Calculated properties

Formula & Symmetry & Case & Theory & Result & lab value \\
\hline
Zr$_{6}$HfAl & P-6m2, No. 187 & - & r²SCAN & ρ 7.015 g/cm^3; ⟨d$_{NN}$⟩ 3.099 Å; a-axis length 6.361 Å; c 5.085 Å; average distance from the Zr site to its 12 nearest neighbors 3.163 Å & - \\
ordered In$_{0.5}$Ga$_{1.5}$Sb & P-3m1, No. 164 & - & r²SCAN & ρ 6.524 g/cm^3; ⟨d$_{NN}$⟩ 2.939 Å; a-axis length 4.974 Å; c 6.742 Å; average distance from In to its 11 nearest neighbors 3.420 Å; average distance from Ga to its 11 nearest neighbors 3.208 Å & - \\
Cs$_{4}$SiCN$_{4}$ & C2/m, No. 12 & - & r²SCAN & ρ 3.914 g/cm^3; ⟨d$_{NN}$⟩ 2.079 Å; a-axis length 12.89 Å; b-axis lattice constant 6.443 Å; c 6.475 Å; β (conventional cell) 97.87 degrees & - \\
Nb$_{3}$CrC$_{4}$ & Pm-3m, No. 221 & +2% isotropic strain within the (001) plane & r²SCAN & ρ 7.001 g/cm^3; ⟨d$_{NN}$⟩ 2.200 Å; d$_{min}$(Nb–first shell) 2.200 Å; longest Nb bond length in the first coordination shell 2.259 Å; strain component in the direction normal to (001) -0.655 % & - \\
cubic cesium tantalate & - & - & r²SCAN & ρ 8.654 g/cm^3; ⟨d$_{NN}$⟩ 2.225 Å; a-axis length 4.110 Å; average distance from the Cs site to its 12 nearest neighbors 2.906 Å & - \\
TiTaNbRh & F-43m, No. 216 & - & r²SCAN & ρ 10.94 g/cm^3; ⟨d$_{NN}$⟩ 2.756 Å; a-axis length 6.365 Å; average distance from the Nb site to its 8 nearest neighbors 2.756 Å & - \\
C15b Laves phase MgCu$_{4}$Sn & - & +2% isotropic strain within the (001) plane & r²SCAN & ρ 7.547 g/cm^3; ⟨d$_{NN}$⟩ 2.604 Å; d$_{min}$(Mg–first shell) 2.877 Å; longest Mg bond length in the first coordination shell 3.051 Å; strain component in the direction normal to (001) -1.585 % & - \\
Zr$_{3}$PtGa$_{5}$ & P-62m, No. 189 & - & r²SCAN & ρ 8.682 g/cm^3; ⟨d$_{NN}$⟩ 2.645 Å; a-axis length 6.657 Å; c 4.074 Å; average distance from the Pt site to its 9 nearest neighbors 2.684 Å & - \\
CsGaH2 & Cmcm & - & r²SCAN & ρ 3.769 g/cm^3; ⟨d$_{NN}$⟩ 1.976 Å; a-axis length 6.083 Å; b-axis lattice constant 12.63 Å; c 4.692 Å; average distance from the Cs site to its 6 nearest neighbors 3.014 Å & - \\
AlGaPN & I-4m2, No. 119 & - & r²SCAN & ρ 4.549 g/cm^3; ⟨d$_{NN}$⟩ 2.294 Å; a-axis length 4.699 Å; c 9.372 Å; average distance from Ga to its 6 nearest neighbors 2.371 Å; average distance from Al to its 6 nearest neighbors 2.326 Å & - \\
CuAl$_{7}$ & P4/mmm, No. 123 & - & r²SCAN & ρ 3.429 g/cm^3; ⟨d$_{NN}$⟩ 2.749 Å; a-axis length 3.944 Å; c 7.856 Å; average distance from the Cu site to its 12 nearest neighbors 2.753 Å & - \\
Mg$_{3}$ZnNi$_{2}$In$_{3}$ & P-62m, No. 189 & - & r²SCAN & ρ 6.367 g/cm^3; ⟨d$_{NN}$⟩ 2.735 Å; average distance from the Zn site to its 11 nearest neighbors 2.832 Å & - \\
diphosphorus trisulfide & P2$_{1}$/c, No. 14 & - & r2SCAN+D3(BJ) & ρ 2.325 g/cm^3; ⟨d$_{NN}$⟩ 2.124 Å; a-axis length 4.378 Å; b-axis lattice constant 9.598 Å; c 11.57 Å; β (conventional cell) 111.6 degrees & - \\
ordered Ta$_{0.5}$Nb$_{0.5}$CuSi$_{2}$ & P4mm, tetragonal & - & r²SCAN & ρ 7.657 g/cm^3; ⟨d$_{NN}$⟩ 2.491 Å; a-axis length 3.574 Å; c 8.715 Å; average distance from the Ta site to its 12 nearest neighbors 2.759 Å & - \\
Li$_{2}$CdSiSe$_{4}$ & I-42m, No. 121 & - & r²SCAN & ρ 4.088 g/cm^3; ⟨d$_{NN}$⟩ 2.392 Å; a-axis length 5.752 Å; c 11.55 Å; average distance from the Li site to its 4 nearest neighbors 2.522 Å & - \\
PtAg$_{2}$Cu & Cmmm, No. 65 & - & r²SCAN & ρ 12.79 g/cm^3; ⟨d$_{NN}$⟩ 2.737 Å; a-axis length 5.474 Å; b-axis lattice constant 7.952 Å; c 2.829 Å; average distance from the Ag site to its 12 nearest neighbors 2.793 Å & - \\
In$_{4}$I$_{2}$BrCl & Cm, No. 8 & - & PBEsol & ρ 4.573 g/cm^3; ⟨d$_{NN}$⟩ 2.773 Å; a-axis length 10.46 Å; b-axis lattice constant 5.394 Å; c 11.48 Å; β (conventional cell) 111.7 degrees & - \\
CaGeF$_{6}$ & R-3m, No. 166 & - & r²SCAN & ρ 4.089 g/cm^3; ⟨d$_{NN}$⟩ 1.893 Å; a-axis length 6.937 Å; c 6.628 Å; minimum distance from Ca to any other atom 2.580 Å & - \\
GeBi$_{2}$Te$_{4}$ & R3m, No. 160 & - & r2SCAN+rVV10 & ρ 7.167 g/cm^3; ⟨d$_{NN}$⟩ 3.012 Å; a-axis length 4.298 Å; c 43.49 Å; average distance from the Bi site to its 6 nearest neighbors 3.145 Å & GeBi2Te4 (hexagonal, R-3m): density 7.54 g/cm³ \\
Au$_{2}$SiBi$_{2}$ & P2$_{1}$/m, No. 11 & - & PBEsol & ρ 11.55 g/cm^3; ⟨d$_{NN}$⟩ 2.599 Å; a-axis length 5.753 Å; b-axis lattice constant 3.885 Å; c 10.84 Å; β (conventional cell) 94.67 degrees & - \\
Ag$_{2}$HfCl$_{6}$ & R-3, No. 148 & - & r²SCAN & ρ 4.460 g/cm^3; ⟨d$_{NN}$⟩ 2.494 Å; a-axis length 6.673 Å; c 17.58 Å; average distance from the Hf site to its 6 nearest neighbors 2.460 Å & - \\
LaNbSe$_{4}$ & C2/c, No. 15 & - & PBEsol & ρ 5.895 g/cm^3; ⟨d$_{NN}$⟩ 2.592 Å; a-axis length 8.187 Å; b-axis lattice constant 14.28 Å; c 6.421 Å; β (conventional cell) 124.7 degrees & - \\
RbAgZnS$_{2}$ & C2/c, No. 15 & - & r²SCAN & ρ 4.470 g/cm^3; ⟨d$_{NN}$⟩ 2.614 Å; a-axis length 7.901 Å; b-axis lattice constant 11.12 Å; c 6.483 Å; β (conventional cell) 122.7 degrees & - \\
Mo2RhPt & Pmmm & - & r²SCAN & ρ 13.72 g/cm^3; ⟨d$_{NN}$⟩ 2.660 Å; a-axis length 2.714 Å; b-axis lattice constant 4.019 Å; c 5.436 Å; average distance from the Pt site to its 12 nearest neighbors 2.777 Å & - \\
MgYNO & Pmc21 & - & HSE06 & ρ 4.160 g/cm^3; ⟨d$_{NN}$⟩ 2.081 Å; a-axis length 3.873 Å; b-axis lattice constant 6.161 Å; c 4.793 Å; average distance from the Y site to its 4 nearest neighbors 2.252 Å & - \\
Zr$_{2}$In$_{2}$N & R-3m, No. 166 & - & r²SCAN & ρ 7.327 g/cm^3; ⟨d$_{NN}$⟩ 2.498 Å; a-axis length 3.300 Å; c 30.72 Å; average distance from the Zr site to its 3 nearest neighbors 2.277 Å & - \\
Ga$_{4}$PN$_{3}$ & Pm-3m, No. 221 & - & r²SCAN & ρ 6.394 g/cm^3; ⟨d$_{NN}$⟩ 2.252 Å; a-axis length 4.504 Å; average distance from N to its 6 nearest neighbors 2.252 Å; average distance from P to its 6 nearest neighbors 2.252 Å & - \\
ordered Sc$_{2}$Te$_{2.5}$S$_{0.5}$ & P-1, No. 2 & - & r²SCAN & ρ 4.974 g/cm^3; ⟨d$_{NN}$⟩ 2.755 Å; a-axis length 6.945 Å; b-axis lattice constant 7.006 Å; c 7.043 Å; average distance from S to its 4 nearest neighbors 2.655 Å & - \\
MgCd3Te4 & R3m & - & r²SCAN & ρ 5.188 g/cm^3; ⟨d$_{NN}$⟩ 2.824 Å; a-axis length 4.624 Å; c 45.22 Å; average distance from the Te site to its 4 nearest neighbors 2.830 Å & - \\
Y3ScCu4 & P4/mmm & - & r²SCAN & ρ 5.941 g/cm^3; ⟨d$_{NN}$⟩ 2.914 Å; a-axis length 3.406 Å; c 13.63 Å; average distance from the Cu site to its 14 nearest neighbors 3.148 Å & - \\
LaCN$_{2}$Cl & P2$_{1}$/m, No. 11 & - & r²SCAN & ρ 4.429 g/cm^3; ⟨d$_{NN}$⟩ 1.855 Å; a-axis length 5.338 Å; b-axis lattice constant 4.036 Å; c 7.588 Å; β (conventional cell) 100.4 degrees & a = 5.33, b = 4.03, c = 7.545 Å (single crystal, 293 K, single-crystal X-ray diffraction, on the paper's own axes) \\
Cs$_{4}$Cu$_{3}$AgPo$_{4}$ & I-42m, No. 121 & - & r²SCAN & ρ 6.462 g/cm^3; ⟨d$_{NN}$⟩ 3.134 Å; a-axis length 7.091 Å; c 17.03 Å; average distance from Ag to its 4 nearest neighbors 2.977 Å; average distance from Cu to its 4 nearest neighbors 2.851 Å & - \\